When B2 YZn (Pm-3m, #221) ((001) biaxial strain, ε = -1%) is calculated with r2SCAN meta-GGA, the cell volume per atom is 22.4 Å³/atom. In the lab, unstrained YZn (Pm-3m) shows a volume of 22.90 Å³/atom (diffraction).
When wurtzite BP (P63mc, #186) is calculated with DFT (PBEsol), the cell volume per atom is 11.5 Å³/atom. Experimentally, BP (F-43m) has a volume of 11.68 Å³/atom (diffraction).